Computed values

Mg3PtSiS7 [P6_3] was studied in r²SCANh, where its magnetic moment equals 0.00 μB per atom. Within r2SCAN, FrRbGaF5 [Pmmm] is found to have a magnetic moment of 0.00 μB per atom. Experimentally, VBO3 (R-3c) has a saturation moment per atom of 0.362 μB (single crystal, static magnetisation). Within r²SCAN+U+rVV10, calcite-type VBO3 [R-3c] is found to have a magnetic moment of 0.40 μB per atom. ordered Ge0.5Si1.5MoN4 [Pm] was studied in r2SCAN, where its magnetic moment equals 0.00 μB per atom. KMnZnSb2 [I-4m2] was studied in r2SCAN, where its magnetic moment equals 0.80 μB per atom. CaMnGe2O6 [C2/c] was studied in r2SCAN, where its magnetic moment equals 0.00 μB per atom. La3RuI3 [P-31m] was studied in r²SCAN+rVV10, where its magnetic moment equals 0.00 μB per atom. Within r2SCAN, ZnInSnN3 [C222] is found to have a magnetic moment of 0.00 μB per atom. MgWMoO7 [R3] was studied in r²SCAN+U, where its magnetic moment equals 0.00 μB per atom. Within r²SCANh, ordered Na0.5Li0.5AlS2 [Pc] is found to have a magnetic moment of 0.00 μB per atom. Within r2SCAN, AgP2O6 [P21] is found to have a magnetic moment of 0.00 μB per atom. SrHfF6 [Cmme] was studied in HSE06, where its magnetic moment equals 0.00 μB per atom.